Computed values

[r²SCAN+rVV10] GaInSSe (Pm): m_h* (harmonic average over directions) = 0.379 m_0
[DFT (PBEsol)] AlInWO6 (P312) (remark: without LO-TO splitting): highest optical phonon frequency at Γ = 831 cm^-1
[HSE03] SnSi7 (I-42m), -3% biaxial strain in the (001) plane: calculated minimum direct band gap = 1.105 eV
[DFT (PBEsol)] CuNPdSr2 (P4/mmm) (remark: doubtful): basal-plane ρ_e-ph at 300 K = 81.34 μΩ cm, 300 K lattice-scattering resistivity along c = 32.54 μΩ cm, electron-phonon coupling parameter = 0.207, mean free path of electrons at 300 K = 8.410 nm
[PET-OMAD-S (machine-learned potential)] Cd2HgSSe2 (Cm): formation energy = -0.45 eV atom⁻¹
[DFT (PBEsol)] Cd2KRbSb2 (P-3m1): Voigt–Reuss–Hill shear modulus = 15.74 GPa, Hill-averaged Young's modulus = 38.67 GPa, elastic modulus C11 = 75.27 GPa, elastic modulus C12 = 28.25 GPa, elastic modulus C13 = 8.13 GPa, elastic modulus C33 = 21.64 GPa
[hybrid DFT (HSE06)] AgInSe (Cmcm), fixed KInSe cell: density of states N(E) averaged over approximately E_F ± 0.2 eV = 0.173 states/eV per atom
[hybrid DFT (HSE06)] B2Ge3P2Si (C2): V/N = 16.3 Å^3/atom
[vdW-DF3-opt2] CsI2O6Rb (Pm): conduction-band effective mass = 0.52 m_0
[DFT (PBEsol)] F6InNaSn (P312), +0.5% (0001) biaxial strain (remark: without LO-TO splitting): highest optical phonon frequency at Γ = 518 cm^-1
[revPBE0] AsCs2Rb (Fm-3m): calculated band gap = 1.33 eV
[SevenNet-0+D3(BJ) (machine-learned potential)] SrZn2Cl5F (Cm) (remark: doubtful: the cell and its end members may not have kept one structure): alloy formation enthalpy from the C2/m parent compounds SrZn2F6 and SrZn2Cl6 = 34.30 meV per atom
[DFT (PBEsol)] ordered Ta0.25Nb0.75Pd (I4/mmm): bulk modulus B = 218 GPa
[DFT (r2SCAN)] S3Sc2 (R-3c) (remark: without LO-TO splitting): highest optical phonon frequency at Γ = 350 cm^-1
[hybrid DFT (HSE06)] Cl4FrK3 (Cmmm): formation energy = -2.04 eV atom⁻¹
[PET-OMAD-S (machine-learned potential)] AsB6N5 (P31m): V/N = 7.0 Å^3/atom
[MACE-MPA-0 (machine-learned potential)] O9Si4Sr (C2): V/N = 11.3 Å^3/atom
[PET-MAD-S 1.6 (machine-learned potential)] Pt4NbV3 (I4/mmm): lowest optical-branch frequency at the BZ center (negative for an imaginary mode) = 78.53 cm^-1
[DFT (r2SCAN)] HfRhSi2 (Pmn21), on the lattice of HfNiSi2: density of states N(E) averaged over approximately E_F ± 0.2 eV = 0.330 states/eV per atom
[hybrid DFT (HSE06)] Cl2H2O2PbSr (Cm): highest phonon frequency at q = 0 for the cell used in the calculation = 3827 cm^-1
[DFT (PBEsol)] O4TaY (I41/amd): V/N = 14.5 Å^3/atom; vs experimental value: O4TaY (P2/c): volume 12.22 Å³/atom (diffraction)
[mBEEF] Pt2S3Se3Ta (Cm) (remark: doubtful: it includes the strain energy of another functional's geometry): formation energy = -0.47 eV atom⁻¹
[AM05] AuCsMgTe2 (Cmme): V/N = 36.0 Å^3/atom
[DFT (PBEsol)] Ga4HfSb4Ta3 (I4mm): V/N = 19.1 Å^3/atom